Computed values

hybrid DFT (HSE06) run on FeCaOSe in P2₁ (remark: doubtful: differences from other cells or methods may come from unequal k-meshes, smearings or other settings) finished: maximum local spin moment = 3.322 μ_B [observed: FeCaOSe (Cmc21): ordered moment = 3.52 μB (for Fe, 5 K, powder neutron diffraction)]